Computed values

Calculations on intermetallic LiZrIrSn in F-43m with BLYP yield a bulk modulus of 127 GPa.
With TM, we obtain for Ni2Ti3Cu3Al2 in Pm a magnetic moment of 0.13 μB/atom.
With LAK, we obtain for barium sodium arsenide (BaNa6As) in R-3m (remark: doubtful: it includes the strain energy of another functional's geometry) a formation energy of -0.13 eV/atom.
Calculations on PbSnO3 in R-3 (+4.5% uniaxial strain along [1-100], other dimensions held) with DFT-HSE06 yield a computed smallest direct gap of 4.323 eV. Measurements on unstrained PbSnO3 (Fd-3m) find a band gap of 2.8 eV (powder, UV-vis diffuse reflectance).